Calculated properties

[r2SCAN] triclinic RbNaGe₂I₆ in P1: volume = 40.2 A^3/atom
[r2SCAN+rVV10] monoclinic NaMgPO₄ in P2₁/c: volume = 13.6 A^3/atom [experiment: NaMgPO4 (P212121): volume 10.93 Å³/atom (293 K, diffraction)]
[r2SCAN] NbPtGe in Pnma: volume = 16.0 A^3/atom
[r2SCAN+rVV10] Cs2S3O6 in C2/c: volume = 19.4 A^3/atom
[PBEsol] rhombohedral Ca₂MgWO₆ (calcium magnesium tungsten oxide) in R3: volume = 11.6 A^3/atom [experiment: Ca2MgWO6 (P21/c): volume 11.60 Å³/atom (293 K, diffraction)]
[PBEsol] tetragonal LiPtH₂ (lithium platinum hydride) in P4/mmm: volume = 8.7 A^3/atom
[r2SCAN] orthorhombic MnRhGe (manganese rhodium germanide) in Pnma: volume = 14.9 A^3/atom [experiment: MnRhGe (Ima2): volume 14.71 Å³/atom (diffraction)]
[r2SCAN+rVV10] Hg3PbBi in I4mm: volume = 26.3 A^3/atom
[r2SCAN] CsBe4(BO3)3 in Pnma: volume = 10.7 A^3/atom
[PBE] tetragonal TlHgTaS₄ (thallium mercury tantalum sulfide) in I-4: volume = 29.9 A^3/atom
[r2SCAN+rVV10] rhombohedral KLiBeF₄ (potassium lithium beryllium fluoride) in R3: volume = 14.0 A^3/atom
[r2SCAN] CaMgZnN2 in P-3m1: volume = 12.7 A^3/atom
[r2SCAN] hexagonal Ca₃N (calcium nitride) in P6₃/mcm: volume = 29.5 A^3/atom
[r2SCAN] TiVB2 in Amm2: volume = 9.7 A^3/atom
[rev-vdW-DF2] rhombohedral PbZrI₆ (lead zirconium iodide) in R3: volume = 41.2 A^3/atom
[r2SCAN+rVV10] Cs2Pb3 in R-3: volume = 48.4 A^3/atom
[r2SCAN] rhombohedral Ni₅Be₃Si₄ (nickel beryllium silicide) in R-3m: volume = 10.9 A^3/atom
[r2SCAN] hexagonal Rb-Au compound RbAu₃ in P-62m: volume = 30.4 A^3/atom
[r2SCAN+D4] monoclinic Cd(NH₃)₂Br₂ in C2/m: volume = 13.4 A^3/atom
[r2SCAN+rVV10] rhombohedral Ca₂AsCl in R-3m: volume = 26.1 A^3/atom
[PBEsol] Na3SbS4 in I-43m: volume = 22.5 A^3/atom [experiment: Na3SbS4 (P-421c): volume 23.39 Å³/atom (diffraction)]
[r2SCAN] Pu2C3-type Y₂C₃: volume = 14.0 A^3/atom
[r2SCAN] hexagonal ZrBeGe (zirconium beryllium germanide) in P6₃/mmc: volume = 15.1 A^3/atom
[r2SCAN] rhombohedral Ti₂CH in R-3m: volume = 10.2 A^3/atom
[r2SCAN+rVV10] K3Pd3H7 in Pmmm: volume = 13.2 A^3/atom
[r2SCAN+rVV10] YNi2Ge2 in I4/mmm: volume = 15.7 A^3/atom
[r2SCAN+rVV10] cubic Cs₂BaMgCl₆ (cesium barium magnesium chloride) in Fm-3m: volume = 32.3 A^3/atom
[r2SCAN] rhombohedral Rh₂Se₃ (rhodium selenide) in R-3c: volume = 19.0 A^3/atom
[r2SCAN+rVV10] monoclinic BiSbBr₂ in C2/m: volume = 33.8 A^3/atom
[r2SCAN] trigonal Na₈Ga₂₆N₂₅ (sodium gallium nitride) in P3m1: volume = 13.8 A^3/atom
[r2SCAN] tetragonal Sn₂SbTe₂ in I4/m: volume = 31.6 A^3/atom
[r2SCAN] tetragonal TlBCl₄ in I4₁/a: volume = 26.5 A^3/atom